Simulation summary

crystal & space group & system & theory & remark & bulk modulus [GPa] & expt. \\
\hline
cubic SrTiO3 & - & - & DFT (PBE) & - & 170 & bulk modulus 176 GPa (298 K, isothermal) \\
tetragonal BaSrGe2O6 & P4/mmm & - & DFT (PBE) & - & 135 & - \\
tetragonal Cu2GaBiSe4 & I-4 & - & PET-OMat-S (machine-learned potential) & - & 53 & - \\
tetragonal SnCSi14 & P-42m & - & DFT (PBEsol) & - & 97 & - \\
monoclinic Ti4Si3Ge & P2/m & - & PET-OMat-S (machine-learned potential) & - & 122 & - \\
trigonal PtSeS & P-3m1 & - & PBE+D3(BJ) & - & 66 & - \\
trigonal CaGeMoO6 & P312 & constrained to the SrGeMoO6 lattice & PET-MAD-S 1.6 (machine-learned potential) & - & 84 & - \\
NiGe2 & P-3m1 & - & MACE-MPA-0 (machine-learned potential) & - & 85 & - \\
hexagonal Be5Zn & P6/mmm & - & PET-OMAD-S (machine-learned potential) & - & 105 & - \\
rhombohedral TaTiW5Mo & R3m & - & PET-OMat-S (machine-learned potential) & - & 249 & - \\
hexagonal ZrSiC2 & P6_3mc & - & DFT (PBE) & - & 157 & - \\
rhombohedral PdNi3 & R-3m & - & MACE-MPA-0 (machine-learned potential) & - & 201 & - \\
rhombohedral AlF3 & - & - & PET-OMat-S+D3(BJ) (machine-learned potential) & - & 41 & bulk modulus 53.06 GPa (powder, 295 K, diamond-anvil X-ray diffraction) \\
monoclinic YSc2InN4 & P2/m & - & MACE-MPA-0 (machine-learned potential) & - & 174 & - \\
orthorhombic MgZnGe4O10 & Amm2 & - & DFT (PBE) & - & 163 & - \\
NbTaCo2 & P4/mmm & - & SevenNet-0 (machine-learned potential) & - & 173 & - \\
zinc blende MgTe & - & - & DFT (PBE) & - & 34 & - \\
TaHf2Si3C6 & P3m1 & - & PET-MAD-S 1.6 (machine-learned potential) & - & 186 & - \\
monoclinic Ga7AlP6Sb2 & Pm & - & MACE-MPA-0 (machine-learned potential) & - & 69 & - \\
trigonal PdAs2O6 & P-31m & constrained to the NiAs2O6 lattice & DFT (PBEsol) & - & 247 & - \\
hexagonal InBi & P6_3/mmc & - & DFT (PBE) & - & 37 & - \\
cubic GeSi & Fm-3m & - & DFT-LDA & - & 94 & - \\
Ta3Hg & Pm-3m & - & PET-OMAD-S (machine-learned potential) & doubtful: the cell is unstable against strain in DFT & 182 & - \\
cubic CdS & F-43m & constrained to the CdSe lattice & DFT-LDA & - & 38 & unstrained CdS (P63mc): bulk modulus 64.3 GPa \\
wurtzite InN & - & - & PBE+D3(BJ) & - & 128 & bulk modulus 125 GPa (wurtzite, X-ray diffraction) \\
cubic NaLaAlTaO6 & F-43m & - & CHGNet 0.3.0 (machine-learned potential) & - & 173 & - \\
LaTiBiO6 & P312 & - & DFT (PBE) & - & 120 & - \\
orthorhombic MgZnGeO4 & Imma & - & MACE-MPA-0 (machine-learned potential) & - & 145 & - \\
monoclinic YAlN2 & C2/m & - & DFT (PBEsol) & - & 129 & - \\
wurtzite GaN & - & - & DFT (PBEsol) & - & 188 & bulk modulus 210 GPa (wurtzite, Brillouin scattering) \\
hexagonal Na2AuAgZn2 & P-6m2 & - & SevenNet-l3i5 (machine-learned potential) & doubtful: it relaxed to a cell whose proportions differ from the given one's by over 8% & 35 & - \\
MgZnAsI & P3m1 & - & PBE+D3(BJ) & - & 27 & - \\